Simulation summary

crystal, symmetry, system, theory, remark, top optical phonon [cm⁻¹], expt.
ordered Zr0.5Ti0.5Zn2, No. 216, +2.25% (001) biaxial strain, DFT-PBEsol, without LO-TO splitting, 287, -
BiCuO4, No. 65, -1% (001) biaxial strain, DFT-r2SCAN, without LO-TO splitting, 630, -
alpha-V2O5, Pmmn, -3% biaxial strain in the (100) plane, DFT-PBEsol, without LO-TO splitting, 1027, "unstrained V2O5 (layered V2O5 (PDF 41-1426), Pmmn): highest zone-centre phonon = 996 cm⁻¹ (powder, operando Raman spectroscopy)"
CaSn2Se3, Immm, +0.75% shear strain between [001] and [010], PET-OMat-S+D3(BJ) (machine-learned potential), without LO-TO splitting, 192, -
Cd2SnSiAs4, I-42m, +3.6% uniaxial strain along [100], DFT-r2SCAN, without LO-TO splitting, 382, -
Ir3Au, R-3m, -, DFT-PBEsol, without LO-TO splitting, 206, -
HfSn3O8, No. 115, "uniaxial strain ∥ [001]: -1.5%, transverse dimensions constant", DFT-r2SCAN, without LO-TO splitting, 769, -
Ta2Pd, No. 140, -, PET-MAD-S 1.6 (machine-learned potential), without LO-TO splitting, 329, -
ordered Sn0.5Ge0.25Si0.25, No. 5, -, DFT-HSE06, without LO-TO splitting, 441, -
ZnRhIn2, P4/mmm, -, DFT-PBEsol, without LO-TO splitting, 180, -
PbPtO4, No. 109, with the lattice vectors of SnPtO4, DFT-HSE06, without LO-TO splitting, 843, -
zinc-blende CdTe, F-43m, +4.5% uniaxial strain along [110], DFT-r2SCAN, without LO-TO splitting, 136, unstrained CdTe (F-43m): highest zone-centre phonon = 141 cm⁻¹ (Raman scattering)
Ga2Si2O7, C2/m, -, SevenNet-0 (machine-learned potential), without LO-TO splitting, 1169, -
Au2ZnSnS4, No. 121, -, PET-OMAD-S+D3(BJ) (machine-learned potential), without LO-TO splitting, 319, -
Na2CdCl2Br2, No. 139, -, PET-OMat-S+D3(BJ) (machine-learned potential), without LO-TO splitting, 272, -
γ-MoC, No. 187, "+2% biaxial strain in (0001), no Poisson relaxation", DFT-HSE06, without LO-TO splitting, 590, -
Co2AlGe, No. 123, with the lattice vectors of Co2AlSi, DFT-r2SCAN, without LO-TO splitting, 400, -
AlSCl, P3m1, +1.5% uniaxial strain along [1-100], r2SCAN+D3(BJ), without LO-TO splitting, 581, -
SrSF, No. 12, -, HSEsol+SOC, without LO-TO splitting, 534, -
NaKTe, No. 216, -, AM05, without LO-TO splitting, 134, -
CoPt3O6, Cmmm, at 8 GPa, DFT-HSE06, not the ground state; without LO-TO splitting, 808, -
CO2, No. 167, -, PET-OMAD-S+D3(BJ) (machine-learned potential), without LO-TO splitting, 2380, "CO2 (alpha-CO2 (cubic), Pa-3): highest zone-centre phonon = 2344 cm⁻¹ (film, 65 K, infrared transmission spectroscopy)"
GeSi5, No. 44, uniaxially strained by -1.5% along [010], DFT-r2SCAN, without LO-TO splitting, 517, -
Zr2ZnAl3, R-3m, -, DFT-HSE06, without LO-TO splitting, 465, -